First-principles data

C40 TaSi₂ by WC => atomic volume 14.5 Å3/atom [lab value: volume 14.47 Å³/atom (diffraction)]
TaIrO4 [P21/c] by r²SCAN+D3(BJ)-ATM => computed lowest direct bandgap 1.076 eV